Calculated properties

PBEsol run on monoclinic Ti3GeO8 (space group C2/m) finished: theoretical band gap = 1.38 eV
PBE0@PBE run on monoclinic Hf2SSe3 (space group Pm) finished: theoretical band gap = 1.96 eV; vs measured: Hf2SSe3 (alloy, P-3m1): band gap = 1.35 eV (300 K, optical absorption edge)
PBE0@PBE run on LiInO2 (space group R-3m), (11-20) surface, 7.9 Å film finished: theoretical band gap = 3.72 eV; vs measured: LiInO2 (I41/amd): optical gap = 4.0 eV (from a Tauc plot, at an unstated temperature, by diffuse reflectance, on a powder)
LDA run on bronze-phase titanium(IV) oxide finished: theoretical band gap = 2.83 eV; vs measured: band gap = 3.0 eV (TiO2 (B), n-type)